1. MgMnF4 (No. 65): DFT-PBE ΔHf -2.9 eV per atom
2. BeMn2S2Se (No. 156): DFT-PBE (remark: not the ground state) density 3.555 g/cc, average nearest-neighbor distance ⟨dNN⟩ 2.289 Å, lattice parameter a 3.798 Å, unit cell dimension c 9.795 Å, mean distance between the manganese site and the 4 closest atoms 2.451 Å
3. PbSiC2 (P3m1): DFT-PBE theoretical minimum vertical band gap 0.746 eV
4. SnPbSSe (No. 156): DFT (LDA) ΔHf -0.4 eV per atom
5. FeRu (No. 129), +1.5% biaxial strain in the (001) plane: DFT-PBEsol perpendicular strain ε⊥ along the (001) normal -1.827 %
6. B3As2Sb (No. 156), -0.8% uniaxial strain along [0001]: DFT-PBEsol static εr 11
7. C11Si (Cm): DFT-PBE electron band mass 0.64 m₀
8. NbW3CN3 (No. 156): DFT (LDA) (remark: doubtful: it includes the strain energy of another functional's geometry) ΔHf -0.7 eV per atom
9. TaMnB4 (No. 160), +2% biaxial strain in the (0001) plane: MACE-MPA-0 (machine-learned potential) E(ε) − E(0) 12.33 meV/atom, mean in-plane stress (negative in compression) 10.97 GPa
10. MgInAlO4 (No. 160), at 4.5 GPa: RPBE mh* (harmonic average over directions) 2.518 m₀
11. SnSi3CGe3 (No. 25): PET-OMAD-S (machine-learned potential) bulk modulus K 85 GPa
12. TiO2 (P3221): GFN1-xTB (tight binding) relative energy vs. the P6422 polymorph 0.02 meV/atom
13. BiCuSeO (No. 129), at 5 GPa: DFT-PBEsol theoretical minimum vertical band gap 0.614 eV
14. ordered ReS0.5Se1.5 (No. 156), on the lattice of W2SSe3: PBE+D3(BJ) average nearest-neighbor distance ⟨dNN⟩ 2.481 Å, mean distance between the rhenium site and the 6 closest atoms 2.501 Å
15. MnFePtNi9 (No. 99), -1% biaxial strain in the (110) plane: DFT-PBE total magnetic moment per atom 1.0 μ_B/atom
16. ordered Cd0.5Hg0.5S0.875Se0.125 (No. 6): hybrid DFT (HSE06) theoretical minimum vertical band gap 1.105 eV
17. ZrSnSe4, 2D sheet, -0.8% biaxial strain in its plane: DFT (r2SCAN) electronic DOS in a window of about ±0.2 eV centered on the Fermi energy 0.153 states/eV per atom
18. TaN (P63/mmc): DFT (r2SCAN) (remark: without LO-TO splitting) highest optical phonon frequency at Γ 517 cm-1
19. Cs4ZnCl6 (No. 229), at 3 GPa: DFT-PBEsol (remark: without LO-TO splitting) highest optical phonon frequency at Γ 203 cm-1
20. 2H-SnS2 (P-3m1): hybrid DFT (HSE06) theoretical minimum vertical band gap 2.399 eV [experiment: smallest direct gap = 2.88 eV (optical measurement)]
21. SnSi7C8 (P3m1), +2.25% shear strain between [11-20] and [0001]: DFT (LDA) theoretical minimum vertical band gap 2.524 eV
22. LiScO2 (I41/amd): DFT (r2SCAN) (remark: doubtful: it includes the strain energy of another functional's geometry) ΔHf -3.2 eV per atom
23. ordered Sn0.25Si0.625Ge0.125 (No. 156), +1% uniaxial strain along [11-20]: MACE-MPA-0 (machine-learned potential) E(ε) − E(0) 0.645 meV/atom, σ_uniaxial (tensile > 0) 0.853 GPa
24. rhombohedral tricalcium silicate (No. 160): rigid-ion Morse (force field) atomic volume 14 Å3/atom [experiment: volume = 13.10 Å³/atom (diffraction)]